{"compound": "hexagonal Ag3CuIn3", "space_group": "#194", "system": "(10-10) slab, 14.4 Å film", "method": "HSEsol", "remark": "doubtful: it includes the strain energy of another functional's geometry", "surface energy [J/m2]": 0.73}
{"compound": "Mg3Y2", "space_group": "P4/mmm", "method": "r2SCAN meta-GGA", "density of states within about 0.2 eV of the Fermi level [states/eV per atom]": 0.764}
{"compound": "Heusler TiCo2Al", "system": "Hf at the Co position, 1 in 16", "method": "DFT (PBEsol)", "substitution energy [eV]": 2.96}
{"compound": "monoclinic Nb2W2Mo3", "space_group": "#12", "system": "(100) slab, 14.9 Å film", "method": "r²SCAN+SOC", "remark": "doubtful: it includes the strain energy of another functional's geometry", "surface energy [J/m2]": 3.29}
{"compound": "cubic YPdNiIn", "space_group": "#216", "system": "(110) slab, 9.3 Å film", "method": "HSEsol+SOC", "work function [eV]": 3.39}
{"compound": "tetragonal CaPdNiP2", "space_group": "#119", "system": "(100) slab, 6.0 Å film", "method": "MS-B86bl", "remark": "doubtful: it includes the strain energy of another functional's geometry", "surface energy [J/m2]": 0.99}
{"compound": "orthorhombic Sc3Mn2PdGe3", "space_group": "#38", "method": "vdW-DF2", "remark": "not the ground state; doubtful: it includes the strain energy of another functional's geometry", "formation energy [eV/atom]": -0.47}
{"compound": "monoclinic Y4AlSiNO8", "space_group": "#14", "observed": "band gap = 4.56 eV (powder, 295 K, diffuse reflectance)", "method": "HSE06 hybrid DFT", "calculated widest gap near the Fermi level [eV]": 5.258, "calculated gap between filled and empty levels [eV]": 5.258}
{"compound": "rhombohedral In3AlP4", "space_group": "#166", "system": "neutral Al self-interstitial, 32-atom cell, from the pure elements", "method": "r2SCAN meta-GGA", "formation energy [eV]": -0.14}
{"compound": "Ta6V7", "space_group": "R-3m", "method": "HSE06 hybrid DFT", "calculated band gap [eV]": 0.00}
{"compound": "rhombohedral Sc3Rh4Zn", "space_group": "#166", "system": "Lu at the Sc position (14-fold site), 1 in 12", "method": "r2SCAN meta-GGA", "remark": "doubtful: the k-mesh, or the interpolation on it, may be too coarse", "density of states within about 0.4 eV of the Fermi level [states/eV per atom]": 0.303}
{"compound": "tetragonal Sr2Ag3AlSn4", "space_group": "#115", "method": "DFT (PBEsol)", "remark": "doubtful", "density of states within about 0.4 eV of the Fermi level [states/eV per atom]": 0.264}
{"compound": "monoclinic Mn2Ti3O8", "space_group": "#12", "method": "HSE06 hybrid DFT", "remark": "not the ground state", "largest spin moment on one atom [μB]": 4.576}
{"compound": "monoclinic Pt8PdAl2", "space_group": "#12", "system": "(001) slab, 5.9 Å film", "method": "r2SCAN meta-GGA", "density of states within about 0.2 eV of the Fermi level [states/eV per atom]": 0.745}
{"compound": "hexagonal lanthana", "space_group": "#164", "system": "Br at the O position (4-fold site), 1 in 27", "method": "MACE-MPA-0+D3(BJ) (machine-learned potential)", "substitution energy [eV]": 4.41}
{"compound": "LaPtAlO6", "space_group": "P312", "system": "neutral Al interstitial, 27-atom cell, from the pure elements", "method": "DFT (PBEsol)", "formation energy [eV]": -7.83}
{"compound": "hexagonal ScNi6P4", "space_group": "#187", "system": "neutral Ni vacancy (4-fold site), 33-atom cell", "method": "DFT (PBEsol)", "density of states within about 0.4 eV of the Fermi level [states/eV per atom]": 0.537}
{"compound": "Li2NiCuO4", "space_group": "P2/m", "system": "Pt substituting for Ni, 1 in 4", "method": "DFT (PBEsol)", "density of states within about 0.4 eV of the Fermi level [states/eV per atom]": 0.208}
{"compound": "Sr2Cu2SSeF2", "space_group": "P4mm", "system": "neutral F vacancy, 32-atom cell, from the pure elements", "method": "r²SCAN+D3(BJ)", "remark": "doubtful: it includes the strain energy of another functional's geometry", "formation energy [eV]": 6.88}
{"compound": "NbMo2", "space_group": "P-3m1", "system": "(10-10) surface, 15.5 Å film", "method": "r2SCAN meta-GGA", "density of states within about 0.2 eV of the Fermi level [states/eV per atom]": 0.649}
{"compound": "triclinic PtTeSe4", "space_group": "#2", "method": "rVV10", "formation energy [eV/atom]": -0.12}
{"compound": "HfTiN2", "space_group": "I41/amd", "system": "neutral Hf vacancy, 32-atom cell", "method": "DFT (PBEsol)", "remark": "doubtful", "extinction coefficient at 589 nm": 1.530}
{"compound": "orthorhombic Mg3Ga13", "space_group": "#38", "method": "r2SCAN meta-GGA", "remark": "doubtful", "density of states within about 0.4 eV of the Fermi level [states/eV per atom]": 0.384}
{"compound": "Ti2TaFe", "space_group": "P4/mmm", "system": "(110) surface, 8.4 Å film", "method": "r2SCAN meta-GGA", "work function [eV]": 4.33}